| crystal | symmetry | system | functional | mean atomic volume [Å³/atom] | lab value |
|---|---|---|---|---|---|
| δ-AuSn | P63/mmc | - | PET-OMat-S (machine-learned potential) | 23.9 | volume = 22.35 Å³/atom (diffraction) |
| Cd3Zn2O5 | R-3m | - | MACE-MPA-0 (machine-learned potential) | 12.2 | - |
| AgIn | P-3m1 | +1% biaxial strain in the (0001) plane | DFT-PBE | 22.3 | - |
| CuAl3 | P4/mmm, #123 | - | DFT-PBEsol | 14.7 | - |
| Hf2Ta3Nb2C7 | I4mm, #107 | +1% biaxial strain in the (001) plane | MACE-MPA-0 (machine-learned potential) | 11.8 | - |
| Li2TaNbO6 | R3, #146 | - | PET-MAD-S 1.6 (machine-learned potential) | 10.5 | - |
| In3P2As | Pmm2, #25 | -2% biaxial strain in the (001) plane | GFN1-xTB (tight binding) | 26.6 | - |
| CaY6Ag | P-6m2 | - | PBE+SOC | 31.0 | - |
| rock-salt indium(III) antimonide | - | -1% uniaxial strain along [111] | PET-MAD-S 1.6 (machine-learned potential) | 28.0 | unstrained InSb (F-43m): volume = 33.98 Å³/atom (diffraction) |
| ScInGaAlS6 | R3, #146 | -1% biaxial strain in the (11-20) plane | DFT-PBE | 19.9 | - |
| Sr2OF2 | Cmmm, #65 | - | DFT-PBE | 17.9 | - |
| SrAl2ZrO6 | I-42m, #121 | - | SevenNet-l3i5 (machine-learned potential) | 10.4 | - |